Calculated properties

According to r2SCAN, AlGa2Zr2 (C2/m) has an orbital-resolved DOS at EF for Zr 4d (eV⁻¹ per Zr atom) of 0.79, an orbital-resolved DOS at EF for Ga 4s (eV⁻¹ per Ga atom) of 0.010, an orbital-resolved DOS at EF for Ga 4p (eV⁻¹ per Ga atom) of 0.13 and an orbital-resolved DOS at EF for Al 3p (eV⁻¹ per Al atom) of 0.11.
According to r2SCAN, Rh2NiLa4 (Fdd2) has a Drude plasma energy ħΩ_p of 2.13 eV, an rms electron group velocity at EF of 2.80 ×10⁵ m/s, a λ × ρ0 of 33.7 ×10⁻¹⁶ Ω m², a smallest intraband plasma frequency of 1.73 eV, an ωp,max of 2.56 eV and a product of resistivity and electron mean free path along the most favourable axis of 24.9 ×10⁻¹⁶ Ω m².
According to r2SCAN+rVV10 shifted to the HSE06 gap, BaYGaS4 (P21/m) has a refractive index extrapolated to infinite wavelength of 2.32, an electronic contribution to the dielectric constant of 5.39, a refractive index n (λ = 589 nm) of 2.43, a long-wavelength birefringence of 0.079, a Δn at 589 nm of 0.080 and an Abbe's number of 17.
According to r2SCAN, AlNb (P21/m) has a ΔHf of -0.34 eV per atom.
At the r2SCAN shifted to the HSE06 gap level, Ba2Bi2CuMgF14 (C2/c) shows a refractive index extrapolated to infinite wavelength of 1.56, an electronic contribution to the dielectric constant of 2.43, a refractive index n (λ = 589 nm) of 1.57, a long-wavelength birefringence of 0.005, a Δn at 589 nm of 0.005 and an Abbe's number of 76.
At the r2SCAN+rVV10 level, OsEr4Br4 (C2/c) shows a n(Er 5d) per atom summed over filled states of 1.9, a normalized first moment of the occupied Er 5d projected density of states about the VBM of -2.76 eV, a n(Os 5d) per atom summed over filled states of 6.9, a normalized first moment of the occupied Os 5d projected density of states about the VBM of -2.47 eV, a n(Br 4p) per atom summed over filled states of 5.3 and a normalized first moment of the occupied Br 4p projected density of states about the VBM of -5.70 eV.
According to r2SCAN+rVV10, MnAu2(CN)8·8H2O (P-1) has a mean atomic volume of 12.0 Å3/atom. Experimentally, it has a volume of 12.89 Å³/atom (293 K, diffraction).
According to r2SCAN+rVV10, C14H12Fe2N2O6 (P21/c) has a hull distance of 323 meV atom⁻¹, an E_coh of 5.06 eV per atom and a density of 1.77 g/cm3.